Crystal & Space group & System & Theory & Remark & Result & lab value \\
\hline
Zr2TaC2N & P3m1 & (11-20) surface, 9.7 Å film & SevenNet-0 (machine-learned potential) & - & surface energy 2.37 J/m2 & - \\
InAl3PAs3 & Pm & substitutional Si on the P site (site 2 of 2), 1 out of 4 & HSE06 & - & computed widest gap near the Fermi level 1.618 eV; computed gap between filled and empty levels 0.000 eV & - \\
Cs2NbBr2I4 & C2/m & - & r2SCAN & - & volume 41.7 Å³/atom & - \\
CrRh & Cmmm & - & MACE-MPA-0 (machine-learned potential) & - & volume 13.1 Å³/atom & - \\
V2CoNiSi2 & R-3m & (11-20) surface plane, slab thickness = 3.8 Å & r2SCAN & doubtful & net moment 0.67 μB/atom & - \\
orthorhombic CuGeO3 & - & - & HSE06+D3(BJ) & - & computed band gap 3.34 eV & band gap 3.5 eV (orthorhombic chain germanate, optical absorption) \\
In2Ga2SSe3 & Pm & - & PET-MAD-S 1.6+D3(BJ) (machine-learned potential) & - & volume 26.0 Å³/atom & - \\
Sn2Si4C5Ge & P2 & neutral Sn interstitial, 48-atom cell & LDA & - & computed gap between filled and empty levels 0.000 eV & - \\
Cd2ZnSe3 & P31m & (10-10) surface plane, slab thickness = 18.8 Å & WC & - & ionization energy 5.64 eV & - \\
BaAuP & P63/mmc & Sn substituting for P, 5.56% Sn & HSE06 & - & density of states within about 0.4 eV of the Fermi level 0.093 states/eV per atom & - \\
Ti2W7 & P-3m1 & substitutional vanadium on the W site (next to 4 Ti and 10 W), 1 out of 28 & LDA & doubtful: it includes the strain energy of another functional's geometry & substitution energy 0.27 eV & - \\
Ag3Cu2Al3 & R3m & - & LDA & - & density of states within about 0.4 eV of the Fermi level 0.272 states/eV per atom & - \\
CaRu2GeAs & I4mm & - & PBEsol & - & lowest optical phonon at the zone centre (negative if imaginary) 140.1 cm⁻¹ & - \\
HfVGe & P4/nmm & - & vdW-DF3-opt1 & doubtful: it includes the strain energy of another functional's geometry & energy of formation -0.66 eV/atom & - \\
WCrO4 & Cmmm & (010) surface plane, slab thickness = 13.4 Å & r2SCAN & not the ground state; doubtful & spin polarisation near the Fermi level 34.26 % & - \\
Mg3PtPd2 & P4/mmm & - & MVS & - & density of states within about 0.4 eV of the Fermi level 0.263 states/eV per atom & - \\